Simulation summary

InTeI (P-1) by PET-OMat-S+D3(BJ) (machine-learned potential) → volume 38 Å³/atom [measured: InTeI (P21/c): volume = 38.96 Å³/atom (diffraction)]
MoB3 (R-3m) by PET-OMAD-S (machine-learned potential) → volume 9 Å³/atom